In the lab, Mg3N2 (Ia-3) shows a band gap of 2.8 eV. At the PBEsol level, Mg3N2 (P63/mmc) shows a calculated largest energy gap near the Fermi level of 1.328 eV and a calculated energy separation between the highest filled and lowest empty states of 1.328 eV.
According to r²SCAN, a Cd dopant on a Zn site in In2ZnS2Se2 (P1, no. 1) (on 1 of 5 sublattice sites) has an a-axis lattice constant of 5.634 Å, a lattice parameter b of 5.682 Å, a unit cell dimension c of 6.954 Å, an average distance from the dopant site to its 4 nearest neighbors of 2.596 Å and a relative change in volume per atom of 1.450 %.
According to SevenNet-l3i5 (machine-learned potential), a neutral vacant Mg site in BiMg2O4 (I41/amd, no. 141) (28-atom cell, chemical potentials of the pure elements) has a formation energy E_f of 6.7 eV.
As measured, undoped MoCaO4 (tetragonal scheelite, I41/a) has a band gap of 4.5 eV (single crystal, optical absorption). At the DD-RSH-CAM level, a Lu dopant on a Mo site in scheelite-type MoCaO4 (on 1 of 8 sublattice sites) (remark: doubtful) shows a calculated largest energy gap near the Fermi level of 2.604 eV.
According to r²SCAN, Y2IrNi (Fm-3m) has an a-axis lattice constant of 6.794 Å.
According to EAM (force field), AlCu5AgPt (R3m, no. 160) has an elastic stiffness c11 of 171.1 GPa, an elastic stiffness c12 of 80.96 GPa, an elastic stiffness c13 of 55.66 GPa, an elastic stiffness c33 of 183.1 GPa and an elastic stiffness c44 of 18.56 GPa.
At the WC level, a neutral Y antisite on the Sc site (site 2 of 2) in InSc4Y2N7 (C2/m, no. 12) (supercell size: 42 atoms) shows a calculated largest energy gap near the Fermi level of 0.422 eV and a calculated energy separation between the highest filled and lowest empty states of 0.422 eV.
According to N12, a neutral vacant Mg site in MgP2 (Pna21, no. 33) (supercell size: 48 atoms) has a calculated largest energy gap near the Fermi level of 1.317 eV and a calculated energy separation between the highest filled and lowest empty states of 0.026 eV.
According to PBEsol, the (1 1 0) facet of ZnSr2Ba (P4mm, no. 99) (5.7 Å thick film) has a density of states within about 0.2 eV of the Fermi energy of 1.074 states/eV per atom.
According to HSE06, InAl11Sb12 (Cm, no. 8) has a density of states within about 0.4 eV of the Fermi energy of 0.255 states/eV per atom and an InSb–AlSb mixing energy (Cmcm endmembers as reference) of 10.50 meV/atom.
According to PET-OMat-S (machine-learned potential), a neutral vacant Si site in La2Mg6Si3 (P31m, no. 157) (66-atom cell, chemical potentials of the pure elements) has a formation energy E_f of 1.4 eV.
At the LDA level, a Co dopant on a Ge site in alpha-cristobalite GeO2 (P41212, no. 92) (on 1 of 8 sublattice sites) shows a net spin magnetic moment per cell of 5 μ_B and a largest atomic spin magnetic moment of 3.055 μ_B.
At the PBEsol level, Br substituting for Fe in LiLa2FeO6 (R-3) (1 in 4) (remark: not the ground state) shows a ΔE_sub of 5.7 eV.
According to LDA, a neutral vacant In site (site 6 of 8) in In8Te4Se3S (Pm, no. 6) (32-atom cell, chemical potentials of the pure elements) (remark: doubtful: it includes the strain energy of another functional's geometry) has a formation energy E_f of 3.1 eV.
At the rVV10 level, a neutral vacant Cr site in CrW2Se4Te2 (P3m1, no. 156) (36-atom cell, chemical potentials of the pure elements) (remark: doubtful) shows a formation energy E_f of 0.7 eV.
According to AM05, Cd substituting for Ga (site 1 of 4) in InGa4NAs4 (R3m) (1 in 16) has a calculated energy separation between the highest filled and lowest empty states of 0.000 eV.
At the optB88-vdW level, Ir2K2Te3Se (Cm, no. 8) (remark: doubtful: it includes the strain energy of another functional's geometry) shows a formation enthalpy of -0.5 eV/atom.
According to HSE06, the (010) surface of Ag2MnCr2S6 (C2/m) (10.2 Å film) has a largest atomic spin magnetic moment of 3.565 μ_B.
According to r²SCAN+rVV10, a neutral vacant Sr site in SrFrF3 (Pm-3m, no. 221) (supercell size: 35 atoms) has a calculated largest energy gap near the Fermi level of 6.694 eV and a calculated energy separation between the highest filled and lowest empty states of 0.000 eV.
According to HSE06, MgCa3O8 (R-3, no. 148) has a calculated band gap of 5.6 eV.
At the r²SCAN level, the (100) surface of RhPdAs (P4/nmm) (3.9 Å film) shows a mean nearest-neighbor separation of 2.436 Å, a film thickness (nucleus to nucleus) of 1.944 Å and a shortest interatomic distance d_min of 2.404 Å.
At the HSE06 level, the (100) surface of Mg2Cd2ZnS5 (Imm2) (6.0 Å film) shows a mean nearest-neighbor separation of 2.398 Å, a film thickness (nucleus to nucleus) of 4.348 Å and a shortest interatomic distance d_min of 2.305 Å.
At the BEEF-vdW level, a Cs dopant on a Ba site (site 1 of 2) in 4H-RuBaO3 (on 1 of 8 sublattice sites) (remark: doubtful: it includes the strain energy of another functional's geometry) shows a ΔE_sub of 3.5 eV.
At the PBEsol level, the (1 0 1) facet of InPu (P4/mmm, no. 123) (10.5 Å thick film) shows a mean nearest-neighbor separation of 3.098 Å, a film thickness (nucleus to nucleus) of 8.048 Å and a shortest interatomic distance d_min of 3.074 Å.